According to r2SCAN+rVV10, Rb₂Au₃Tl in Pmma, orthorhombic has a volume of 29 Å³ per atom. When it is measured, the volume is 28.76 Å³/atom (293 K, diffraction).

According to r2SCAN+rVV10, calcia (CaO) in P6₃/mmc, hexagonal has a volume of 14 Å³ per atom. Experiment gives CaO (Fm-3m) a volume of 13.91 Å³/atom (diffraction).

According to r2SCAN, L12 TaRh₃ has a volume of 14 Å³ per atom. In the lab, it shows a volume of 14.38 Å³/atom (diffraction).

At the r2SCAN+rVV10 level, CsKSnClF₃ in Pnma, orthorhombic shows a volume of 22 Å³ per atom.

According to r2SCAN+rVV10, MoPb₁₂S₂ in R3m, rhombohedral has a volume of 28 Å³ per atom.

At the r2SCAN level, K₇Li₄Ca₄Au₄ in I4/mmm, tetragonal shows a volume of 39 Å³ per atom.

According to r2SCAN, Ba₂Rh₅B₄ in Fmmm, orthorhombic has a volume of 15 Å³ per atom.

According to r2SCAN, CaBi₂Sb₂O₉ in Fmm2, orthorhombic has a volume of 13 Å³ per atom.

According to r2SCAN, Li₆In₂AsP₃ in C2, monoclinic (ISPIN = 1) has a volume of 18 Å³ per atom.

According to PBEsol, Ac₂RuZn in Amm2, orthorhombic has a volume of 27 Å³ per atom.

At the r2SCAN level, Mg₂Zn₂Si₅P₇ in P2, monoclinic shows a volume of 20 Å³ per atom.

At the r2SCAN level, K₆Cu₂SnAs₄ in I222, orthorhombic shows a volume of 31 Å³ per atom.

At the r2SCAN+rVV10 level, Sc₂HfHg₃C₂ in P-3m1, trigonal shows a volume of 18 Å³ per atom.

At the r2SCAN level, BaCu₂As₂ in P-3m1, trigonal shows a volume of 22 Å³ per atom.

According to r2SCAN, potassium isocyanate (KOCN) in Pnma, orthorhombic has a volume of 20 Å³ per atom.

At the r2SCAN level, CsAu3 in Pmmm shows a volume of 34 Å³ per atom.

At the r2SCAN+rVV10 level, NaAsS₂ in P2₁/c, monoclinic shows a volume of 22 Å³ per atom. Measurements on it find a volume of 23.13 Å³/atom (diffraction).

At the r2SCAN level, SrCdBiH in P3m1, trigonal shows a volume of 25 Å³ per atom.

According to r2SCAN+rVV10, K₃Li₃Be₅F₁₆ in P-1, triclinic has a volume of 14 Å³ per atom.

According to r2SCAN, LaBe2Si2 in I4/mmm has a volume of 16 Å³ per atom.

At the r2SCAN level, LaInGeO in P4/nmm shows a volume of 21 Å³ per atom.

At the r2SCAN level, LiCu2VS4 in P-42m shows a volume of 21 Å³ per atom.

At the r2SCAN+rVV10 level, CH₃NH₃F in R3m, rhombohedral shows a volume of 8 Å³ per atom.

At the r2SCAN+rVV10 level, CaAs₂ in I4/mmm, tetragonal shows a volume of 24 Å³ per atom.

According to r2SCAN, CaSnAs in P4/nmm, tetragonal has a volume of 27 Å³ per atom.

At the PBE level, ScTiIr in Pnma, orthorhombic shows a volume of 18 Å³ per atom.

At the r2SCAN level, Pt₅HgSi in P4/mmm, tetragonal shows a volume of 16 Å³ per atom.

At the r2SCAN level, Ba₂Ca₂TlAs in P4mm, tetragonal shows a volume of 36 Å³ per atom.

According to PBE, SrRh2B2 in I4/mmm has a volume of 16 Å³ per atom. In experiments on SrRh2B2 (Fddd), the volume is 15.02 Å³/atom (diffraction).

According to r2SCAN+rVV10, MoIn₅Se₂ in P-3m1, trigonal has a volume of 24 Å³ per atom.

At the r2SCAN level, Cs₂SnAs₂ in Ibam, orthorhombic shows a volume of 41 Å³ per atom. Experiment gives it a volume of 39.40 Å³/atom (diffraction).

At the r2SCAN level, YSbTe in P4/nmm, tetragonal shows a volume of 28 Å³ per atom.